DFT results

Task: estimate the r2SCAN+U result for CoO5Ra3 (R3c).
Answer: computed E_gap 1.16 eV

Experiment gives O2S3Sb2Sr2 (P21/c) a band gap of 2.44 eV (powder, diffuse reflectance).
Task: estimate the DD-r2SCANH with spin-orbit coupling result for O2S3Sb2Sr2 (P2/c).
Answer: computed E_gap 2.44 eV